DFT results

HSE gives HoRh2 in Fd-3m a mean atomic volume of 17 Å³/atom. As measured, it has a volume of 17.06 Å³/atom (diffraction).

HSE gives OsAl$_2$ in I4/mmm a mean atomic volume of 14 Å³/atom.